First-principles data

compound; symmetry; functional; volume [Å³ per atom]; lab value
RbAg3Se2; P-3m1; r²SCAN; 31.4; RbAg3Se2 (C2/m): volume 24.75 Å³/atom (diffraction)